| formula | space group | system | observed | functional | result |
|---|---|---|---|---|---|
| Hf₂PbSrO₆ | #25 | (001) in-plane biaxial strain of -1.5% | - | GGA-PBE | lattice parameter along the a axis 4.079 Å; b-axis lattice constant 8.175 Å; lattice constant c 4.247 Å; theoretical density 8.768 g/cm³; avg. NN distance rNN 2.147 Å; minimum first-shell coordination distance d_min of Sr 2.694 Å |
| Al₂LuLaO₆ | #225 | - | - | GGA-PBEsol | lattice parameter along the a axis 7.435 Å; theoretical density 7.497 g/cm³; avg. NN distance rNN 2.013 Å |
| ZnPbSe₂ | #187 | 1 GPa | - | rev-vdW-DF2 | lattice parameter along the a axis 4.023 Å; lattice constant c 16.99 Å; theoretical density 6.002 g/cm³; avg. NN distance rNN 2.570 Å; minimum first-shell coordination distance d_min of Pb 2.812 Å; distance from Pb to its farthest first-shell neighbor 2.812 Å |
| NiCoSi₄ | #166 | (0001) in-plane biaxial strain of +1% | - | GGA-PBEsol | lattice parameter along the a axis 3.807 Å; lattice constant c 18.37 Å; theoretical density 4.968 g/cm³; avg. NN distance rNN 2.296 Å; minimum first-shell coordination distance d_min of Si 2.272 Å; distance from Si to its farthest first-shell neighbor 2.692 Å |
| spinel calcium chromite | - | FM spin arrangement | CaCr2O4 (phase not stated): density 4.8 g/cm³ (pycnometry) | GGA-PBEsol | lattice parameter along the a axis 8.647 Å; theoretical density 4.276 g/cm³; avg. NN distance rNN 2.029 Å |
| SiC | P63/mmc | - | SiC (α, P63mc): density 3220 kg/m³ (298 K) | PBE+D3(BJ) | lattice parameter along the a axis 3.085 Å; lattice constant c 7.665 Å; theoretical density 2.107 g/cm³; avg. NN distance rNN 1.781 Å |
| PbPS₃ | - | isolated sheet | - | GGA-PBE | lattice parameter along the a axis 6.719 Å; avg. NN distance rNN 2.245 Å; thickness between the outermost atoms 3.423 Å; minimum first-shell coordination distance d_min of S 2.051 Å; distance from S to its farthest first-shell neighbor 2.051 Å |
| Sn₆Re₆Gd | #191 | - | - | PBE+U | lattice parameter along the a axis 5.539 Å; lattice constant c 9.400 Å |
| BeBrCl | #55 | - | - | PBE+D3(BJ) | lattice parameter along the a axis 5.395 Å; b-axis lattice constant 10.23 Å; lattice constant c 5.337 Å; theoretical density 2.805 g/cm³; avg. NN distance rNN 2.081 Å; minimum first-shell coordination distance d_min of Br 2.188 Å |
| PtHfSi₂ | #26 | (010) in-plane biaxial strain of -3.6% | - | r2SCAN meta-GGA | lattice parameter along the a axis 3.157 Å; b-axis lattice constant 6.932 Å; lattice constant c 5.820 Å; theoretical density 11.21 g/cm³; avg. NN distance rNN 2.521 Å; minimum first-shell coordination distance d_min of Pt 2.426 Å |
| Cd6Se5Te | Cm | - | - | DFT-LDA | lattice parameter along the a axis 22.35 Å; b-axis lattice constant 4.310 Å; lattice constant c 7.039 Å; theoretical density 5.863 g/cm³; avg. NN distance rNN 2.620 Å; β angle of the conventional unit cell 90.03 degrees |
| Al₉Fe₂Ba | #191 | - | a = 8.013, c = 3.934 Å (single crystal, 295 K, single-crystal XRD) | GGA-PBE | lattice parameter along the a axis 7.998 Å; lattice constant c 3.942 Å |
| strontium hafnium oxide | #160 | 20 GPa | SrHfO3 (perovskite) at ambient pressure: density 7.74 g/cm³ (from unit-cell volume) | GGA-PBEsol | lattice parameter along the a axis 5.626 Å; lattice constant c 6.891 Å; theoretical density 8.283 g/cm³; volumetric change -9.189 % |
| NiMgK₂F₆ | #123 | - | - | PBE+U | lattice parameter along the a axis 4.055 Å; lattice constant c 8.104 Å |
| Ga₂NP | #6 | (100) in-plane biaxial strain of +2% | - | GGA-PBEsol | lattice parameter along the a axis 5.996 Å; b-axis lattice constant 3.576 Å; lattice constant c 11.83 Å; theoretical density 4.831 g/cm³; avg. NN distance rNN 2.093 Å; minimum first-shell coordination distance d_min of N 1.966 Å |
| Ir₂RuWO₈ | #65 | (010) in-plane biaxial strain of +1% | - | GGA-PBE | lattice parameter along the a axis 6.568 Å; b-axis lattice constant 6.609 Å; lattice constant c 6.250 Å; theoretical density 9.760 g/cm³; avg. NN distance rNN 1.975 Å; minimum first-shell coordination distance d_min of Ir 2.014 Å |
| InGa2Bi3 | I-4m2 | +2% biaxial strain in the (001) plane | - | GGA-PBE | lattice parameter along the a axis 4.745 Å; lattice constant c 19.37 Å; theoretical density 6.710 g/cm³; avg. NN distance rNN 2.850 Å; minimum first-shell coordination distance d_min of In 2.951 Å; distance from In to its farthest first-shell neighbor 2.951 Å |
| ordered W₀.₂₅Mo₀.₇₅O₃ | #6 | - | - | rev-vdW-DF2 | lattice parameter along the a axis 3.869 Å; b-axis lattice constant 3.722 Å; lattice constant c 14.17 Å; theoretical density 5.403 g/cm³; avg. NN distance rNN 1.778 Å; β angle of the conventional unit cell 90.11 degrees |
| vanadous chloride | #12 | (001) in-plane biaxial strain of -2% | unstrained VCl2 (P-3m1): density 3.09 g/cm³ (293 K) | PBE+D3(BJ) | lattice parameter along the a axis 5.710 Å; b-axis lattice constant 3.509 Å; lattice constant c 5.917 Å; theoretical density 3.416 g/cm³; avg. NN distance rNN 2.436 Å; minimum first-shell coordination distance d_min of V 2.436 Å |
| GaBNSb | R3m | at 12 GPa | - | GGA-PBEsol | lattice parameter along the a axis 3.355 Å; lattice constant c 16.89 Å; theoretical density 6.547 g/cm³; avg. NN distance rNN 1.810 Å; minimum first-shell coordination distance d_min of N 1.526 Å; distance from N to its farthest first-shell neighbor 1.526 Å |
| SnCu₃ | #194 | - | SnCu3 (orthorhombic Cu3Ti type, Pmmn): density 8.9 g/cm³ | DFT-LDA | lattice parameter along the a axis 5.432 Å; lattice constant c 4.187 Å; theoretical density 9.602 g/cm³; avg. NN distance rNN 2.574 Å; minimum first-shell coordination distance d_min of Cu 2.539 Å; distance from Cu to its farthest first-shell neighbor 2.893 Å |
| InAlO3 | R3c | +0.75% biaxial strain in the (0001) plane | - | GGA-PBEsol | lattice parameter along the a axis 5.189 Å; lattice constant c 13.27 Å; theoretical density 6.114 g/cm³; avg. NN distance rNN 1.943 Å; minimum first-shell coordination distance d_min of O 1.901 Å; distance from O to its farthest first-shell neighbor 2.292 Å |
| copper(II) metavanadate | #2 | (010) in-plane biaxial strain of +0.75% | CuV2O6 (P-1): a = 3.543 Å (diffraction, on the paper's own axes) | GGA-PBEsol | lattice parameter along the a axis 3.615 Å; b-axis lattice constant 4.929 Å; lattice constant c 6.749 Å; theoretical density 3.816 g/cm³; avg. NN distance rNN 1.736 Å; minimum first-shell coordination distance d_min of V 1.660 Å |
| ordered CaCd₃Si₀.₅Ge₀.₅ | #99 | - | - | GGA-PBEsol | lattice parameter along the a axis 6.185 Å; lattice constant c 6.008 Å; theoretical density 6.180 g/cm³; avg. NN distance rNN 2.767 Å; minimum first-shell coordination distance d_min of Ge 2.584 Å; distance from Ge to its farthest first-shell neighbor 2.760 Å |
| TiSiC₂ | #160 | +0.8% uniaxial strain parallel to [0001] | - | GGA-PBEsol | lattice parameter along the a axis 3.163 Å; lattice constant c 16.11 Å; theoretical density 3.566 g/cm³; avg. NN distance rNN 1.932 Å; minimum first-shell coordination distance d_min of C 1.909 Å; distance from C to its farthest first-shell neighbor 2.081 Å |
| Ag2In2SeTe3 | C2 | +1.2% biaxial strain in the (001) plane | - | GGA-PBEsol | lattice parameter along the a axis 14.13 Å; b-axis lattice constant 6.416 Å; lattice constant c 6.230 Å; theoretical density 5.961 g/cm³; avg. NN distance rNN 2.676 Å; minimum first-shell coordination distance d_min of Te 2.742 Å |
| Nb₃Hf₂ | #69 | (100) in-plane biaxial strain of +0.75% | - | GGA-PBE | lattice parameter along the a axis 3.345 Å; b-axis lattice constant 4.960 Å; lattice constant c 23.74 Å; theoretical density 10.72 g/cm³; avg. NN distance rNN 2.837 Å; minimum first-shell coordination distance d_min of Nb 2.706 Å |
| Zn₂CoK₃F₉ | #12 | - | - | PBE+U | lattice parameter along the a axis 5.840 Å; b-axis lattice constant 5.841 Å; lattice constant c 12.39 Å; β angle of the conventional unit cell 90.00 degrees |
| SnC | R3m | -0.75% biaxial strain in the (0001) plane | - | GGA-PBE | lattice parameter along the a axis 3.568 Å; lattice constant c 44.18 Å; theoretical density 6.686 g/cm³; avg. NN distance rNN 2.190 Å; minimum first-shell coordination distance d_min of C 2.189 Å; distance from C to its farthest first-shell neighbor 2.205 Å |
| Ni₃PtSi₄ | #26 | +2% uniaxial strain parallel to [100] | - | GGA-PBE | lattice parameter along the a axis 3.457 Å; b-axis lattice constant 11.41 Å; lattice constant c 5.291 Å; theoretical density 7.696 g/cm³; avg. NN distance rNN 2.318 Å; minimum first-shell coordination distance d_min of Ni 2.285 Å |
| ZnSnO₂ | #6 | 2 GPa | - | PBE+D3(BJ) | lattice parameter along the a axis 4.716 Å; b-axis lattice constant 3.323 Å; lattice constant c 11.00 Å; theoretical density 6.258 g/cm³; avg. NN distance rNN 2.066 Å; minimum first-shell coordination distance d_min of Zn 2.001 Å |
| TaBiPb₂O₆ | #38 | (001) in-plane biaxial strain of -1.5% | - | GGA-PBEsol | lattice parameter along the a axis 7.946 Å; b-axis lattice constant 6.232 Å; lattice constant c 6.705 Å; theoretical density 9.006 g/cm³; avg. NN distance rNN 2.062 Å; minimum first-shell coordination distance d_min of Ta 1.847 Å |